How well do first-principles methods describe C16H20N2O6 (P-1)?

Volume. Measurements give 9.26 Å³/atom (173 K, diffraction) and 9.45 Å³/atom (293 K, diffraction). Calculations give 8.81 Å³/atom with r2SCAN+rVV10.